DFT results

Compound  Space group  Case  Method  Remark  Result  experiment
Al1 Fe1 Mn1 Pt1  F-43m  -  r²SCAN  doubtful: the run may have ended in a false, metastable or unconverged electronic or spin state; without LO-TO splitting  highest-frequency Γ mode without LO–TO splitting 295 cm⁻¹  -
MgPb3SeTe3  R3m  -  GGA-PBEsol  -  hole effective mass (harmonic mean over directions) 0.464 m₀  -
ordered Mg0.5Hg0.5O  R-3m  -  HSE  -  computed lowest direct bandgap 3.734 eV  -
Ag6 In1 Sn1  P-6m2  -  HSE  -  computed E_gap 0.0 eV  -
Au1 Ni4 Zr1  F-43m  -  GGA-PBEsol  -  E_form -0.5 eV/atom  -
As2 Be2 Sr1  I4/mmm  -  PET-MAD-S 1.6 (machine-learned potential)  -  cell volume per atom 19 Å3/atom  -
S6 Sn1 Ta1 Zr1  P3m1  -  LDA  -  cell volume per atom 20 Å3/atom  -
Ge3 Si1 Sn2  Cm  -  GGA-PBEsol  without LO-TO splitting  highest-frequency Γ mode without LO–TO splitting 370 cm⁻¹  -
Au1 F6 Li1  R-3  in the unit cell of AuAgF6  HSE  -  computed E_gap 4.1 eV  -
ordered Mg0.2Cd0.8Te  R3m  +2.25% uniaxial deformation along [1-100]  SG4  -  total energy per atom referenced to zero strain 1.902 meV per atom; uniaxial stress σ (positive in tension) 0.855 GPa  -
Ga1 N6 Sc2 Y3  Cmmm  -  PET-OMAD-S (machine-learned potential)  without LO-TO splitting  highest-frequency Γ mode without LO–TO splitting 563 cm⁻¹  -
Na4 P2 Sr1  R-3m  -  TASK  -  average electron effective mass 0.26 m₀  -
Be1 Se3 Te1 Zn3  R3m  -  vdW-DF3-opt2  -  computed E_gap 0.7 eV  -
Cl6 Ir1 K2 Li1  I4/m  in the unit cell of Rb2LiIrCl6  GGA-PBEsol  -  mean nearest-neighbour distance 2.538 angstrom; ⟨dNN⟩ (K site, 12-fold coordination) 3.480 angstrom  -
ordered LiAlSe1.5Te0.5  C2  -  r²SCAN  -  a 12.42 angstrom; b lattice parameter 5.949 angstrom; unit-cell parameter c 6.067 angstrom; volumetric mass density 3.616 g/cm^3; mean nearest-neighbour distance 2.466 angstrom; β (conventional cell) 117.7 deg  -
N1 Y1  P63/mmc  sheared by +3% between the [1-100] and [11-20] axes  DD-r2SCANH  -  computed lowest direct bandgap 2.233 eV  unstrained N1 Y1 (Fm-3m): smallest direct gap = 1.45 eV (powder, optical absorption edge)